Simulation summary

* H-terminated Si–S–Si(O) surface dimer (one H at each end): Quantum ESPRESSO (PBE, equivalent core) O 1s shift -1.19 eV, Si 2p shift of the left atom 0.67 eV, Si 2p shift of the right atom 1.20 eV
* BOF (P21/c): r²SCAN+D4 energy of formation -2.75 eV per atom [experimental value: B3O3F3 (phase not stated): formation enthalpy -2454 kJ/mol, or -2.826 eV/atom (298.15 K, solution calorimetry)]
* D022 Pd3Nb (I4/mmm, no. 139): r²SCAN energy of formation -0.44 eV per atom
* Tl5Pt3K2 (P6/mmm, no. 191): r²SCAN energy of formation -0.19 eV per atom
* B2 CuPd (Pm-3m, no. 221): PBE density 10.30 g/cm³, energy above competing phases -24 meV/atom, cohesive energy 3.73 eV/atom, states at Fermi level 0.69 per eV per atom
* Si: silicon with 1 B, 1 P and 1 H added, and 1 Si removed, in charge state +1, structure 6d7da7: our DFT code (PBEsol) energy from the start -1.07 eV
* Al2KRbGe2 (R3m, no. 160): r²SCAN energy of formation -0.16 eV per atom
* B2 ZnZr, face: (1 0 0): r²SCAN+rVV10 mean surface energy of the equilibrium shape 2.13 J/m², share of the equilibrium shape on its main form of face 48 %, flatness of the equilibrium shape 1, elongation of the equilibrium shape 1, sphericity of the equilibrium shape 0.98, formation energy of a 5 nm particle -0.028 eV per atom
* Bi2SnCo3Zr3 (I-4m2, no. 119): r²SCAN largest atomic moment 0.72 μB, magnetisation 0.00 T, size of the spin polarisation at Fermi level 0.0 %, lead of parallel spins over the best other order -11 meV per magnetic atom
* thiogallate-type cadmium aluminum sulfide: r²SCAN density 3.07 g/cm³, energy above competing phases -42 meV/atom, cohesive energy 4.03 eV/atom [experimental value: density 3.06 g/cm³ (thiogallate)]
* Ho2NiTe2 (P-4m2), (001) surface: learned potential, on a structure that it relaxed and DFT didn't adsorption energy of C by a learned potential, on a structure that it relaxed and DFT didn't 3.46 eV, adsorption energy of CH3 by a learned potential, on a structure that it relaxed and DFT didn't -0.03 eV, adsorption energy of C less that of CH3 by a learned potential, on a structure that it relaxed and DFT didn't 3.49 eV
* Ir3Si (I4/mcm, no. 140), compare: mixture: LDA against the same mixture energy in LDA above the mixture of its competing phases 2 meV per atom
* Ru4CaKP4 (Cmmm, no. 65): r²SCAN density 5.59 g/cm³, energy above competing phases 37 meV/atom, cohesive energy 5.01 eV/atom, states at Fermi level 0.32 per eV per atom
* NbScN2 (P63/mmc, no. 194), (0001)-oriented surface: PBE surface energy 2.94 J/m²
* three-coordinate oxygen vacancy neighboring yttrium in a 4 nm HfO2 film with a 3.3 nm SiO2 underlayer: HSE06 defect levels and relaxation energies in a Poisson and trap-rate device model memory window 4.10 V, log10 of the retention time in s 6.83, log10 of the erase time in s -0.975
* MgNaAs (P4/nmm, no. 129): r²SCAN+rVV10 volume 22.6 Å³ per atom [experimental value: volume 23.18 Å³/atom (diffraction)]
* Pt overlayer on Ru(0001) at a temperature of 160 °C and a pressure of 10000 Pa: RPBE lowest exchange energy with the second layer 0.93 eV, barrier of O + H 0.73 eV, barrier of OH + H 0.31 eV
* (110)-oriented InP with an overlayer of platinum and interfacial hydrogen: PBEsol work of separation 2.43 J/m²
* PaIrZn (Pnma): PBEsol energy of formation -0.61 eV per atom
* Se center in Al24Ga24N48: VASP (PBEsol, Makov-Payne) (+/−) depth -0.668 eV, correlation energy U 1.42 eV, optical ionisation energy -0.0778 eV
* HfPoS (Pnma, no. 62): r²SCAN energy of formation -1.24 eV per atom
* carborundum (SiC) (Pnnm, no. 58): HSE06 calculated band gap 3.23 eV [experimental value: SiC (4H, P63mc): band gap 3.26 eV (below 5 K)]
* CdPb4O4I2 (C2/m, no. 12): r²SCAN+rVV10 density 8.19 g/cm³, cohesive energy 3.71 eV/atom
* beta-zinc borate phosphate: HSE06 calculated band gap 5.18 eV